DFT (LDA) gives Sr$_{2}$Pt$_{3}$AuPb$_{4}$ (#115) an average DOS within approximately ±0.2 eV of the Fermi level of 0.509 states/eV per atom. PET-OMat-S (machine-learned potential) predicts that hexaindium heptasulfide (#11) ((010) in-plane biaxial strain of -0.75%) has an average volume per atom of 23.9 A^3/atom. When unstrained In6S7 (P21/m) is measured, the volume is 22.86 Å³/atom (diffraction). optB88-vdW gives C$_{2}$H$_{5}$O$_{3}$Re (#14) (under 1.5 GPa pressure) a calculated E$_{g}$^dir of 3.703 eV. rev-vdW-DF2 gives TiNi$_{2}$Si$_{6}$ (#164) ((0001) in-plane biaxial strain of -1%) an average DOS within approximately ±0.2 eV of the Fermi level of 0.392 states/eV per atom. TPSS gives Ca$_{4}$BiSe$_{2}$Cl (#139) a calculated E$_{g}$^dir of 1.192 eV. r2SCAN+D3(BJ) predicts that CN2OSe2 (P212121) (at 4 GPa) has a distance from carbon to the furthest atom in its first coordination sphere of 1.165 Å and a ΔV/V of -16.52 %. DFT-PBEsol predicts that Mn$_{3}$Co$_{4}$Pt (#115) (remark: doubtful: a reported test of magnetic order or of stability may not show what is said of it) has a net spin moment of 0.26 μB per atom. DFT-r2SCAN predicts that RbPbBi (#186) has an average volume per atom of 42.8 A^3/atom. DFT-r2SCAN gives C15 NbCo$_{2}$ (uniaxially strained by -3.6% along [111], zero transverse strain) (remark: doubtful) an E$_{strained}$ − E$_{unstrained}$ of 25.01 meV/atom. WC predicts that YHfSb (#129) has an incompressibility of 95 GPa. MS2 gives YZr$_{2}$Co$_{3}$ (#123) (remark: doubtful) an average DOS within approximately ±0.2 eV of the Fermi level of 0.457 states/eV per atom and a largest atomic spin magnetic moment of 1.242 μB. HSEsol+SOC predicts that ScPtAgAl (#216) (keeping the ScPtCuAl lattice) has a calculated band gap of 0.00 eV. rMS-RPBEl predicts that AuPd2CoSn2 (P3m1) has an average DOS within approximately ±0.2 eV of the Fermi level of 0.580 states/eV per atom. MACE-MPA-0 (machine-learned potential) predicts that Na$_{2}$ScFeO$_{4}$ (#10) has an incompressibility of 108 GPa. DFT-HSE06 gives V$_{2}$WSiGe$_{5}$ (#1) ([010] axis strained uniaxially by -1.2%) an average DOS within approximately ±0.2 eV of the Fermi level of 0.259 states/eV per atom, an E$_{strained}$ − E$_{unstrained}$ of 2.073 meV/atom and a uniaxial stress (+ tensile, − compressive) of -3.811 GPa. DFT-r2SCAN gives BaSn$_{5}$ (#191) a lowest Γ-point phonon frequency excluding acoustic modes (imaginary reported as negative) of 33.47 1/cm. DFT-r2SCAN gives Cd$_{3}$ZnHg$_{2}$O$_{6}$ (#12) (C2/m ordering, 33% unlike pairs) a crystallographic density D$_{x}$ of 8.769 g/cc, a mean nearest-neighbor separation of 2.072 Å, a length of lattice vector a of 5.727 Å, a unit cell dimension b of 10.46 Å, a lattice parameter c of 11.44 Å and an angle β between the conventional lattice vectors a and c of 96.15 °. SOGGA gives NbMnFe (#74) ([100] axis strained uniaxially by +2%) an average DOS within approximately ±0.2 eV of the Fermi level of 1.328 states/eV per atom. mBEEF predicts that Ti$_{3}$Mo$_{5}$ (#123) ((110) in-plane biaxial strain of +2.4%) has a calculated band gap of 0.00 eV. PBEsol+SOC gives Ni$_{2}$Cu (#71) a net spin moment of 0.29 μB per atom. PET-OMat-S (machine-learned potential) gives PtPd$_{2}$NiGe$_{4}$ (#6) an E$_{form}$ of -0.41 eV/atom. SCAN predicts that Au$_{2}$LiSb (#123) (remark: doubtful: it includes the strain energy of another functional's geometry) has an E$_{form}$ of -0.30 eV/atom. mTASK predicts that W2MoS4Te2 (Cm) has a hole effective mass m$_{h}$* harmonically averaged over directions of 0.805 m0. evGW0@PBEsol predicts that zinc aluminate spinel (#227) ((111) in-plane biaxial strain of +3.6%) has a calculated band gap of 6.01 eV.